[LDA] SrCoAl6 in P4/mmm: volume = 18.2 Å³/atom
[r²SCAN+D3(BJ)-ATM] La2 O7 Zr2 in C2/m: volume = 18.1 Å³/atom; vs measured: La2 O7 Zr2 (Fd-3m): volume 14.26 Å³/atom (diffraction)